DFT results

Within r2SCAN+rVV10, a 2D sheet of As2O3 (arsenic trioxide) is found to have a calculated widest gap near the Fermi level of 4.241 eV and a calculated gap between filled and empty levels of 4.241 eV.
The (110) surface of MgRuNiAl (space group F-43m, no. 216) (film thickness 8.4 Å) was studied in PBEsol, where its surface energy equals 2.00 J/m2.
A Hf_Au center in L12-ordered Au3Cu (x_Hf = 16.7%) was studied in r2SCAN+D3(BJ)-ATM, where its density of states within about 0.4 eV of the Fermi level equals 0.517 states/eV per atom.
Y3CoTe (space group P21/m) was studied in r2SCAN, where its lattice constant a equals 8.144 Å, its lattice constant b equals 3.903 Å, its lattice constant c equals 8.512 Å, its density equals 5.785 g/cm³, its mean distance to the nearest neighbour equals 2.858 Å and its β of the conventional cell equals 105.9 °.
A Hf_Mo center in rocksaline MgMoN2 (x_Hf = 12.5%) was studied in r2SCAN, where its lattice constant a equals 2.942 Å, its lattice constant c equals 10.50 Å, its mean distance from the doped site to its 6 nearest neighbours equals 2.170 Å and its change in volume per atom equals 1.982 %.
The (010) surface of BaLaCuS3 (space group P2_1/m, no. 11) (film thickness 4.1 Å) was studied in PBEsol, where its electron affinity equals 2.44 eV.
Within rMS-RPBEl, an In_Sc^0 center in ScRhIn5 (space group P4/mmm, no. 123) (pure-element reservoirs, 28-atom supercell) (remark: doubtful: it includes the strain energy of another functional's geometry) is found to have a formation energy of 2.58 eV.
As measured, undoped ZnV2O6 (C2/m) has a band gap of 2.09 eV (powder, diffuse reflectance). A Mg_Zn center in ZnV2O6 (zinc metavanadate) (space group C2, no. 5) (1/4 substitution) was studied in DD-r2SCANH (remark: doubtful: this method may have relaxed the cell to another structure than the given one), where its calculated widest gap near the Fermi level equals 4.888 eV and its calculated gap between filled and empty levels equals 4.888 eV.
Within HSE06, an As_N center (next to 2 Al, 3 In and 1 Sc) in ScIn2AlN4 (space group P2/m, no. 10) (1/16 substitution) (remark: doubtful: it includes the strain energy of another functional's geometry) is found to have a substitution energy of 3.00 eV.
A Li_Cu center in a sheet of CuGeO3 (copper germanate) (1/6 substitution) was studied in optPBE-vdW (remark: doubtful: it includes the strain energy of another functional's geometry), where its substitution energy equals -2.47 eV.
The (001) surface of Sr4Ag (space group I4/m, no. 87) (film thickness 6.0 Å) was studied in rev-vdW-DF2, where its calculated band gap equals 0.00 eV.
Within HSE12s, the (11-20) surface of Sc4SnBiN2 (space group P-6m2, no. 187) (film thickness 8.3 Å) is found to have a work function of 3.49 eV.
Within PBEsol, a V_Ba^0 center (site 2 of 2) in Ba6S5Te (space group C2/m, no. 12) (36-atom supercell) (remark: doubtful: the moment doesn't fit the electron count, so bands are partly filled on this k-mesh) is found to have a net spin moment of the cell of 1.707 μB and a largest spin moment on one atom of 0.378 μB.
The (0001) surface of Ag3Zn3In (space group P6_3/m, no. 176) (film thickness 4.6 Å) was studied in r2SCAN, where its work function equals 4.29 eV.
Within r2SCAN+D3(BJ)-ATM, a sheet of Li2RuBr6 (space group P-31m) (1 layer) is found to have a spin polarisation near the Fermi level of -100 % and a largest spin moment on one atom of 1.471 μB.
Within revTPSS, PtPb3Bi (space group P42/mnm) is found to have a density of states within about 0.4 eV of the Fermi level of 0.434 states/eV per atom.